Computed values

HSE06 predicts that W2MoAl3N6 [P3m1] has a largest on-site spin moment of 0.558 μB.

LDA+U predicts that neptunyl fluoride (NpO2F2) [R-3m] has a largest on-site spin moment of 1.133 μB.

PBEsol+U predicts that CaRuO4 [I41] has a largest on-site spin moment of 0.955 μB.

HSE06 predicts that BaMgRu2O8 [I-4] has a largest on-site spin moment of 1.108 μB.

r2SCAN+rVV10 gives the (100) surface of Sr2MnO3Cl [P4/nmm] (5.8 Å film) a largest on-site spin moment of 3.402 μB.

HSE06 gives AgCo2NiF8 [Cmmm] (remark: not the ground state) a largest on-site spin moment of 2.842 μB.

PBEsol+U predicts that Rb2MgMnF6 [P4/mmm] (remark: not the ground state) has a largest on-site spin moment of 4.201 μB.

HSE06+D3(BJ) predicts that Sb13SeTe21 [R3] has a largest on-site spin moment of 0.054 μB.

MS1 gives BaSr2CrF8(110) [P-1] (10.6 Å film) a largest on-site spin moment of 3.717 μB.

PBEsol gives the (100) surface of Cd4MnS4Se [I-4] (13.8 Å film) a largest on-site spin moment of 4.143 μB.

MS-B86bl predicts that Ca2RuAgO6 [R3] has a largest on-site spin moment of 1.328 μB.

HSE06+D3(BJ) predicts that a sheet of ErSeI [Pmmn] (2 layers) (remark: not the ground state) has a largest on-site spin moment of 2.998 μB.

v2-sregTM predicts that UPO4Cl [Cmcm] has a largest on-site spin moment of 1.979 μB.

r2SCAN+rVV10 gives rhombohedral bismuth ferrite a largest on-site spin moment of 3.874 μB. In the lab, BiFeO3 (R3c) shows an ordered moment of 3.7 μB (perovskite, for Fe, neutron diffraction).

DD-RSH-CAM gives a Bi dopant on a Sn site (BiSn) in Sn2ZrF8 [C2/m] (1 in 6) (remark: doubtful: differences from other cells or methods may come from unequal k-meshes, smearings or other settings) a largest on-site spin moment of 0.534 μB.

HSE06 predicts that SrYCr2O8 [I-4m2] has a largest on-site spin moment of 0.800 μB.

HSE06 predicts that Cs4RuO4(001) [I4/m] (5.9 Å film) (remark: not the ground state) has a largest on-site spin moment of 1.179 μB.

PBEsol gives Co3Se4O10Cl2 [C2/m] a largest on-site spin moment of 2.512 μB.

optB88-vdW predicts that MgCr2O4 [I41/amd] has a largest on-site spin moment of 2.607 μB. Experiment gives it an ordered moment of 1.63 μB (for Cr, neutron powder diffraction).

PBEsol+SOC gives Hf3MnIr2(110) [P4/mmm] (4.6 Å film) a largest on-site spin moment of 2.638 μB and a largest orbital moment magnitude on any atom of 0.018 μB.

r2SCAN predicts that Mn2FeTaO6 [R3] has a largest on-site spin moment of 4.282 μB.

HSE12s predicts that KRhF6(11-20) [R-3] (3.7 Å film) has a largest on-site spin moment of 1.299 μB.

r2SCAN predicts that a neutral Rb vacancy (VRb) in Rb2OsF6 [P-3m1] (27-atom cell) (remark: doubtful: the cell's symmetry or starting geometry may have kept it from a lower structure) has a largest on-site spin moment of 1.343 μB.

r2SCAN predicts that tetragonal perovskite potassium manganese fluoride [I4/mcm] (remark: not the ground state) has a largest on-site spin moment of 4.622 μB. When KMnF3 (Pnma) is measured, the ordered moment is 4.8 μB (for Mn, give or take 0.2, at 10 K, by neutron diffraction, on a powder).

r2SCAN+rVV10 predicts that CaMg2MnSe4 [Fmmm] has a largest on-site spin moment of 4.471 μB.

r2SCAN predicts that a neutral O interstitial in Cs3IrF6 [C2/m] (30-atom cell) (remark: doubtful: differences from other cells or methods may come from unequal k-meshes, smearings or other settings) has a largest on-site spin moment of 0.744 μB.

PBEsol gives Sr2FeO3F [I4mm] a largest on-site spin moment of 3.342 μB.

r2SCAN gives MnCu2TeO6 [R3] a largest on-site spin moment of 2.898 μB.

r2SCAN gives Ba3MnSn2O9 [P-3m1] a largest on-site spin moment of 2.790 μB.

r2SCAN+rVV10 predicts that La3CrAlS7 [P63] has a largest on-site spin moment of 3.541 μB.

HSE06 gives CoNi13Ge2 [P-6m2] a largest on-site spin moment of 2.189 μB.

LDA predicts that Rb2Cu2Mn2TeS3 [C2] (remark: not the ground state) has a largest on-site spin moment of 4.339 μB.